First-principles data

| Crystal | Symmetry | System | observed | Theory | Remark | Result |
|---|---|---|---|---|---|---|
| CSiSnTa | Pmm2, #25 | - | - | DFT-PBE | - | volume 17.1 Å³ per atom |
| w-BN | P63mc, #186 | sheared by +3.38% between the [1-100] and [11-20] axes | unstrained BN (hexagonal, AA' stacking, P63/mmc): highest zone-centre phonon = 1367 cm⁻¹ (infrared spectroscopy) | non-SCC DFTB (tight binding) | without LO-TO splitting | top optical phonon 975 cm⁻¹ |
| LiMg2 | P63/mmc, #194 | - | - | DFT (LDA) | doubtful | density of states within about 0.2 eV of the Fermi level 0.375 states/eV per atom |
| HfMoS4 | P-6m2 | - | - | DFT-PBE | doubtful | density of states within about 0.2 eV of the Fermi level 0.141 states/eV per atom |
| InN | - | biaxially strained by +0.75% in the (10-10) plane | unstrained InN (P63mc): volume = 15.39 Å³/atom (diffraction) | DFT-PBE | - | volume 16.1 Å³ per atom |
| gamma-GaSe | R3m | - | band gap = 2.0 eV | GW (G₀W₀@PBE) | - | calculated band gap 1.96 eV |
| ClH2Na2P | Amm2, #38 | - | - | PBE+D3(BJ) | - | density 1.812 g/cm³; mean distance to the nearest neighbour 2.065 Å; lattice constant a 3.535 Å; lattice constant b 4.407 Å; lattice constant c 13.46 Å; mean distance from the Na site to its first shell of neighbours 2.697 Å |
| C2Hf3Ni7 | P63/mmc, #194 | - | - | DFT-PBE | - | energy of formation -0.22 eV per atom |
| GeHfO4 | F-43m, #216 | - | GeHfO4 (I41/a): volume = 10.34 Å³/atom (diffraction) | MACE-MPA-0 (machine-learned potential) | - | volume 25.6 Å³ per atom |
| Ga4SSeTe2 | P3m1, #156 | - | - | PBE+D3(BJ) | - | shear modulus (Hill average) 17.47 GPa; Young's modulus (Hill average) 43.82 GPa; elastic constant C11 81.35 GPa; elastic constant C12 21.34 GPa; elastic constant C13 13.62 GPa |
| GeSe4Sn | P-3m1, #164 | - | - | rVV10 | - | lowest optical phonon at the zone centre (negative if imaginary) 25.02 cm⁻¹ |
| Ga2N3Y | P-3m1, #164 | - | - | DFT-PBE | - | lowest optical phonon at the zone centre (negative if imaginary) -164.6 cm⁻¹; mean electronic relative permittivity 9.923; long-wavelength refractive index (mean over directions) 3.150 |
| AlGaO3 | R3c, #161 | biaxially strained by +0.8% in the (0001) plane | - | MACE-MPA-0 (machine-learned potential) | - | volume 9.4 Å³ per atom |
| CNbOW | Pmma, #51 | - | - | DFT-PBE | - | density of states within about 0.2 eV of the Fermi level 0.516 states/eV per atom |
| alpha-Zr | P63/mmc, #194 | - | volume = 23.28 Å³/atom (diffraction) | DFT (LDA) | - | volume 21.8 Å³ per atom |
| Ge3N8Si3 | R3, #146 | - | - | AM05 | doubtful: it includes the strain energy of another functional's geometry | energy of formation -0.60 eV per atom |
| C4Ge2Si3Ta3 | P3m1, #156 | pressurized to 20 GPa | - | DFT-PBE | - | lattice constant a 3.059 Å; lattice constant c 19.37 Å; density 8.679 g/cm³; mean distance to the nearest neighbour 2.020 Å; mean distance from the Ta site to its first shell of neighbours 2.508 Å |
| Co2Rh | P-3m1, #164 | biaxially strained by +2% in the (0001) plane | - | DFT-PBE | - | density of states within about 0.2 eV of the Fermi level 1.144 states/eV per atom; spin polarisation near the Fermi level -7.49 %; largest spin moment on one atom 1.690 μB |
| C2K2Pt | P-3m1, #164 | ε_[11-20] = +1%, uniaxial | - | DFT-PBE | doubtful | hole mass (harmonic mean over directions) 0.491 m_e |
| MoPt4Si6Ta | Pm, #6 | ε_[001] = -1.6%, uniaxial | - | DFT-PBE | - | lattice constant a 5.543 Å; lattice constant b 3.580 Å; lattice constant c 9.143 Å; density 11.22 g/cm³; mean distance to the nearest neighbour 2.458 Å; shortest distance from Ta to its first shell of neighbours 2.581 Å |
| MoS4W | - | two-dimensional structure, biaxial in-plane strain ε = +0.75% | - | DFT-PBEsol | - | ionization potential 5.90 eV |
| Al2LaO6Sc | I-42m, #121 | - | - | revTPSS | - | hole mass (harmonic mean over directions) 1.006 m_e |
| CuInO | P4222, #93 | - | - | DFT-PBE | - | energy of formation -0.44 eV per atom |
| GeSi10Sn | Cm, #8 | biaxially strained by -2% in the (100) plane | - | AM05 | doubtful: the gap is so narrow that the bands may be inverted | mean electron mass 0.31 electron masses |